DFT results

Q: What does optB88-vdW give for hexagonal Ni2In [P63/mmc] (at 2.5 GPa)?
A: The volume is 14 Å³/atom.
Experiment gives Ni2In (P63/mmc) at ambient pressure a volume of 12.97 Å³/atom (diffraction).

Task: estimate the DFT-PBEsol result for BaFe2HfO6 [P4/mmm] (on the lattice of BaAl2HfO6).
Answer: mean distance to the nearest neighbour 2.002 Å and mean distance from the Fe site to its 6 nearest neighbours 1.886 Å

Task: estimate the rev-vdW-DF2 result for ZrSe2 [Fm-3m].
Answer: volume 24 Å³/atom

Task: estimate the DFT-HSE06 result for HfZrTi2O8 [Cmm2].
Answer: calculated smallest direct gap 3.906 eV

Task: estimate the vdW-DF-cx result for K5PH2 [P4/mmm].
Answer: calculated smallest direct gap 0.555 eV

Q: What does r²SCAN+rVV10 give for BiSb3Se3Te3 [R3m] (remark: doubtful: it includes the strain energy of another functional's geometry)?
A: The energy of formation is -0.2 eV/atom.

Task: estimate the DFT-r2SCAN result for AlBP2 [P-3m1] (remark: doubtful: the cell's symmetry or starting geometry may have kept it from a lower structure).
Answer: density of states within about 0.2 eV of the Fermi level 0.300 states/eV per atom

Task: estimate the DFT-PBE result for Ga3AlN3P [P3m1] (+0.75% biaxial strain in the (0001) plane).
Answer: density of states within about 0.2 eV of the Fermi level 0.060 states/eV per atom, energy relative to the unstrained cell 1.268 meV/atom and mean in-plane stress, positive in tension 1.954 GPa

Task: estimate the DFT-PBEsol result for NiCu9 [P-6m2] (-1% uniaxial strain along [11-20]).
Answer: net moment 0.0 μB/atom

Task: estimate the GFN1-xTB (tight binding) result for B1 InN (-2.25% biaxial strain in the (001) plane).
Answer: energy relative to the unstrained cell 14.58 meV/atom and mean in-plane stress, positive in tension -7.974 GPa

Q: What does SevenNet-0 (machine-learned potential) give for Sb [Im-3m]?
A: The shear modulus (Hill average) is 7.45 GPa, the Young's modulus (Hill average) is 21.30 GPa, the elastic constant C11 is 54.15 GPa, the elastic constant C12 is 47.57 GPa, the elastic constant C44 is 12.77 GPa and the Poisson's ratio (Hill average) is 0.429.
In the lab, Sb (R-3m) shows a shear modulus of 19.719 GPa (wire), a Young's modulus of 77.9 GPa (as-cast) and a Poisson's ratio of 0.33 (293 K).

Task: estimate the DFT-PBE result for Hf3VN4 [Pm-3m] (remark: doubtful).
Answer: volume 11 Å³/atom